First-principles data

compound & space group & case & method & remark & result & lab value \\
\hline
Mg3TeO6 & R-3 & - & Boltzmann equation in r2SCAN & - & coherence fraction κ$_{C}$/(κ$_{P}$ + κ$_{C}$) at room temperature from r2SCAN BTE calculations 7.21 %; ratio of κ$_{L}$ in the most conductive direction to that in the least conductive at room temperature (Boltzmann transport, r²SCAN) 1.00; lowest directional κ$_{L}$ at room temperature (r2SCAN, phonon BTE) 8.35 W/(m K); mean phonon Γ/ω at room temperature (r2SCAN BTE) 1.63 %; average lattice thermal conductivity at room temperature from the Boltzmann transport equation with r2SCAN 8.36 W/(m K); average lattice thermal conductivity at room temperature for a grain size of 20 nm (r2SCAN) 3.48 W/(m K) & - \\
Ti$_{2}$NbZn & I4/mmm & - & r2SCAN+rVV10 & - & ΔH$_{f}$ -0.08 eV/atom & - \\
Ba$_{3}$AsP$_{2}$ & P$\bar{6}$2m & (11$\bar{2}$1) surface & r2SCAN+rVV10 & may be polar & E$_{surf}$ 0.76 J m⁻² & - \\
FeRh$_{5}$Ga$_{4}$ & P4/mmm & - & r²SCAN & - & shear modulus μ 82 GPa; modulus of elasticity 218 GPa & - \\
FeCo7 & Im-3m & - & r²SCAN & - & ρ$_{calc}$ 8.82 g cm⁻³; cohesion energy 4.75 eV/atom; D(E$_{F}$) 0.82 per eV per atom & - \\
Sr3Ga3TaSi2O14 & P321 & - & r2SCANh & - & theoretical electronic band gap 5.65 eV & - \\
K$_{2}$HgSiTe$_{4}$ & I$\bar{4}$2m & - & r²SCAN & - & compression modulus 19 GPa & - \\
PNF$_{2}$ & Cmc2$_{1}$ & - & rev-vdW-DF2 & - & atomic volume 14.0 Å3/atom & volume 14.20 Å³/atom (diffraction) \\
BaSb$_{2}$O(BO$_{3}$)$_{2}$ & Pnma & - & HSE & - & theoretical electronic band gap 4.24 eV & - \\
CaRhSn$_{2}$ & Cmcm & - & r²SCAN & - & compression modulus 75 GPa & - \\
Ti$_{3}$GeO$_{8}$ & C222 & - & r²SCAN & - & lattice thermal conductivity along the a axis at room temperature from the Boltzmann transport equation with r2SCAN 12.90 W/(m K); κ$_{L}$ along b at room temperature (r2SCAN, phonon BTE) 8.84 W/(m K); c-axis lattice thermal conductivity at room temperature from the Boltzmann transport equation with r2SCAN 12.79 W/(m K); phonon mean free path at which the normalized cumulative κ$_{L}$ reaches 0.5 (BTE with r2SCAN, T = 300 K) 41.1 nm; mean κ$_{lat}$ at room temperature with no phonon–isotope scattering (r2SCAN phonon BTE) 11.58 W/(m K); Γ$_{4ph}$/Γ$_{total}$ of heat-carrying phonons at room temperature (r2SCAN, BTE) 6.1 % & - \\
Y$_{4}$ZrN$_{5}$ & I4/m & - & r²SCAN & - & ΔR between polarizations at 633 nm 1 points; CIELAB a* − b* 11.9 & - \\
ScMoSi & P$\bar{6}$2m & - & GGA-PBEsol & - & shear modulus μ 68 GPa; modulus of elasticity 178 GPa & - \\
Sc$_{2}$GeO$_{5}$ & C2/c & - & r2SCAN+rVV10 & - & ΔH$_{f}$ -3.17 eV/atom & - \\
Li$_{2}$CuW$_{2}$O$_{8}$ & P$\bar{1}$ & - & r2SCAN+U & - & ρ$_{calc}$ 6.84 g cm⁻³; decomposition energy ΔE$_{d}$ (compound minus competing phases) -6 meV per atom & - \\
scheelite-type SrMoO4 & I41/a & - & r2SCAN+rVV10, without spin-orbit coupling, over all directions & - & average electron effective mass 2.88 m_e & - \\